PBEsol predicts that rock salt NaCl in Fm-3m (remark: doubtful; without LO-TO splitting) has a highest zone-center phonon frequency of 174 cm⁻¹. In the lab, NaCl (Fm-3m) shows a highest zone-centre phonon of 164 cm⁻¹ (film, far-infrared transmission).
PBEsol predicts that GaInN2 in P3m1 (remark: without LO-TO splitting) has a highest zone-center phonon frequency of 647 cm⁻¹.
SevenNet-0 (machine-learned potential) predicts that zinc blende AlAs (under uniaxial strain of +4.5% in the [001] direction) (remark: without LO-TO splitting) has a highest zone-center phonon frequency of 285 cm⁻¹. Experiment gives unstrained AlAs (zinc blende, F-43m) a highest zone-centre phonon of 363 cm⁻¹ (Raman).
LDA predicts that MgGeN2 in P3m1 (remark: without LO-TO splitting) has a highest zone-center phonon frequency of 826 cm⁻¹.
CHGNet 0.3.0 (machine-learned potential) predicts that LaCo2B2 in I4/mmm (remark: without LO-TO splitting) has a highest zone-center phonon frequency of 543 cm⁻¹.
PET-OMAD-S (machine-learned potential) gives AgHgS in Cmcm (remark: without LO-TO splitting) a highest zone-center phonon frequency of 304 cm⁻¹.
optB88-vdW predicts that TiPdGe in F-43m (remark: without LO-TO splitting) has a highest zone-center phonon frequency of 235 cm⁻¹.
PET-OMAD-S (machine-learned potential) gives GaAl2N2As in I-4m2 (remark: without LO-TO splitting) a highest zone-center phonon frequency of 597 cm⁻¹.